Calculated properties

Q: What does HSE06+BSE give for CsK2AsO4 in I-42m?
A: The lowest direct exciton binding energy is 1.182 eV and the RI at 589 nm (incl. excitons) is 1.731.

Task: estimate the HSE06 result for SnI2 in R-3m.
Answer: computed minimum direct band gap 2.353 eV
Experimentally, SnI2 (layered 2H-PbI2 type (1T) monolayer, P-3m1) has a band gap of 2.9 eV (monolayer, film, scanning tunnelling spectroscopy).

Q: What does PBEsol give for Te in P3121, #152 (at p = 0.5 GPa) (remark: without LO-TO splitting)?
A: The highest optical phonon frequency at Γ is 126 1/cm.
Experiment gives Te (hexagonal (trigonal) tellurium, P3121) at ambient pressure a highest zone-centre phonon of 141.1 cm⁻¹ (Raman).

Q: What does PBEsol give for MgSc2Pd3 in P4/mmm (+3.6% uniaxial strain along [110], other dimensions held)?
A: The lowest optical phonon frequency at Γ (imaginary shown as negative) is 73.43 1/cm.

Task: estimate the LDA result for SSbSc2 in P-6m2, #187 (remark: without LO-TO splitting).
Answer: highest optical phonon frequency at Γ 289 1/cm

Task: estimate the MS0 result for B4P2BiSb in P-4m2.
Answer: V/N 15.0 Å^3/atom

Q: What does mBEEF give for Cu2MgTa in P4/mmm, #123?
A: The computed band gap E_g is 0.00 eV.

Task: estimate the LDA result for InPd2Zn in P4/mmm, #123.
Answer: computed band gap E_g 0.00 eV